Computed values

SrP (space group P63/mmc), started as NiAs type by MS-PBEl (remark: doubtful: it includes the strain energy of another functional's geometry) → ΔE (vs. C2/m phase) 294.5 meV per atom
Sc₄FeAl₃ (space group P4/mmm, #123), under biaxial strain of +0.8% in the (001) plane by DFT (PBEsol) → calculated band-gap energy 0.00 eV
CsIF (space group I4/mmm, #139) by DFT (PBEsol) → second-order elastic constant C13 14.36 GPa, second-order elastic constant C33 61.06 GPa, second-order elastic constant C44 3.96 GPa, Poisson's ratio (Hill) 0.334, speed of sound (longitudinal, polycrystalline) 2.434 km/s, polycrystalline transverse sound velocity 1.216 km/s
Sr₂Zn₄Ga₃Sn (space group P-4m2, #115), under biaxial strain of -1.2% in the (110) plane by optPBE-vdW → average DOS within approximately ±0.2 eV of the Fermi level 0.361 states/eV per atom
Au8Zn2Cd (space group C2/m) by hybrid DFT (HSE06) → average DOS within approximately ±0.4 eV of the Fermi level 0.224 states/eV per atom
gallium (Ga) (space group R-3m, #166) by DFT (LDA) (remark: doubtful) → Fermi velocity averaged over the Fermi surface 12.44 10⁵ m/s
rock-salt scandium nitride, under biaxial strain of -0.75% in the (110) plane by PET-OMAD-S (machine-learned potential) → average volume per atom 11.0 Å3/atom [observed: unstrained ScN (Fm-3m): volume = 10.94 Å³/atom (diffraction)]
LaRhPtSi₂ (space group P4/nmm, #129) by r2SCAN+rVV10 → formation energy from the elements -1.19 eV per atom
FeMg₆Ge₂ (space group P-62m, #189) by DFT (r2SCAN) → average volume per atom 18.7 Å3/atom
LiGaSe2 (space group Pccm), Pccm order with 50% unlike pairs by r2SCAN+D3(BJ) → density ρ 4.198 g/cm3, nearest-neighbor distance averaged over all atoms 2.470 angstrom, cell length a 5.027 angstrom, lattice parameter b 6.078 angstrom, unit cell dimension c 6.074 angstrom [observed: LiGaSe2 (Pna21): density = 4.24 g/cm³ (single crystal, calculated from X-ray cell)]
CdPO2F (space group P21/m) by vdW-DF2 (remark: doubtful) → electron band mass 1.41 m₀
ordered CuIn₀.₅Ga₀.₅SeTe (space group C2, #5) by DFT (r2SCAN) → Voigt–Reuss–Hill shear modulus 25.45 GPa, modulus of elasticity (Hill average) 66.51 GPa, Poisson's ratio (Hill) 0.306, speed of sound (longitudinal, polycrystalline) 3.967 km/s, polycrystalline transverse sound velocity 2.096 km/s
Al4As3Sb (space group I-42m) by MACE-MPA-0+D3(BJ) (machine-learned potential) → formation energy from the elements -0.32 eV per atom
Li₂TlAsS₄ (space group I-42m, #121), under biaxial strain of +1% in the (100) plane by DD-r2SCANH → energy at which optical absorption first reaches 10 per micrometre 4.221 eV, R(589 nm) 16.54 %, n at 589 nm 2.371, 589 nm extinction coefficient 0.000, n at 193 nm 2.480, 193 nm extinction coefficient 1.425
Rh7Co (space group Fm-3m) by DFT (r2SCAN) (remark: not the ground state; doubtful) → average volume per atom 13.5 Å3/atom
Cr (space group Im-3m) by PBEsol+DMFT → largest long-lived d-shell local moment in the paramagnetic state 0.117 μB, max. instantaneous d moment 1.931 μB, quasiparticle mass enhancement factor m*/mb 1.236
cubic calcium titanate (space group Pm-3m, #221) by hybrid DFT (HSE06) (remark: doubtful: it includes the strain energy of another functional's geometry) → formation energy from the elements -3.27 eV per atom [observed: CaTiO3 (β): formation enthalpy = -1660.6 kJ/mol (298 K)]
FeNi₉Zn₂ (space group P4/mmm, #123), under 7.5 GPa by rSCAN → net magnetic moment μ 0.63 Bohr magnetons per atom
antimony phosphide (SbP) (space group C2/m, #12), under 0.5 GPa by DFT (r2SCAN) → average volume per atom 27.3 Å3/atom
LaMn₂ (space group Fd-3m, #227) by vdW-DF (remark: not the ground state) → average volume per atom 20.7 Å3/atom
CuNiO₂ (space group C2/m, #12), 120° spiral magnetic order by LDA+U → net magnetic moment μ 0.00 Bohr magnetons per atom
Sr₄NbSb₃O₁₄ (space group Cm, #8), under biaxial strain of -2% in the (001) plane by SevenNet-l3i5 (machine-learned potential) → average volume per atom 14.2 Å3/atom
Cd₂Zn₅Te₇ (space group R3m, #160), under biaxial strain of +1% in the (0001) plane by DFT (PBEsol) → energy difference ΔE with respect to the unstrained lattice 1.444 meV per atom, average in-plane stress (tensile positive) 0.869 GPa
NaLiB2C2 (space group P-6m2) by HSE06@PBE → calculated band-gap energy 1.76 eV
tungsten disulfide (WS₂), atomically thin sheet by WC (remark: without LO-TO splitting) → maximum zone-center phonon frequency (no LO-TO splitting) 435 cm⁻¹
Li2SnGeS4 (space group Cm) by SevenNet-0 (machine-learned potential) (remark: doubtful: it relaxed to a cell whose proportions differ from the given one's by over 8%) → formation energy from the elements -0.78 eV per atom
Fe₄CoGe₂ (space group R-3m, #166) by MACE-MPA-0 (machine-learned potential) → bulk modulus B 147 GPa
Pb₂Hf₂ZrO₈ (space group C2/m, #12), under 20 GPa by rSCAN → energy at which optical absorption first reaches 10 per micrometre 4.099 eV, R(589 nm) 15.66 %, n at 589 nm 2.310, 589 nm extinction coefficient 0.000, n at 193 nm 2.724, 193 nm extinction coefficient 1.060
AgVS₂ (space group P6₃/mmc, #194) by MACE-MPA-0 (machine-learned potential) → second-order elastic constant C44 24.12 GPa, Poisson's ratio (Hill) 0.265, speed of sound (longitudinal, polycrystalline) 4.355 km/s, polycrystalline transverse sound velocity 2.463 km/s, elastic Debye temperature θD 314.4 K
cobalt digermanide (CoGe₂) (space group C2/m, #12), keeping the RuGe₂ lattice by SG4 → calculated band-gap energy 0.00 eV [observed: unstrained CoGe2 (phase not stated): band gap = 0 eV (metallic, no gap)]
HfGeO4 (space group I-4m2) by DFT (r2SCAN) → second-order elastic constant C13 146.9 GPa, second-order elastic constant C33 276.1 GPa, second-order elastic constant C44 49.92 GPa, Poisson's ratio (Hill) 0.351, speed of sound (longitudinal, polycrystalline) 6.282 km/s, polycrystalline transverse sound velocity 3.010 km/s
Hf₆Co₄Cu₅Au (space group Amm2, #38), uniaxial strain ∥ [001]: -0.8% by DFT (r2SCAN) → cell length a 6.371 angstrom, lattice parameter b 11.68 angstrom, unit cell dimension c 6.639 angstrom, density ρ 12.24 g/cm3, nearest-neighbor distance averaged over all atoms 2.557 angstrom, minimum first-shell distance around Hf 2.540 angstrom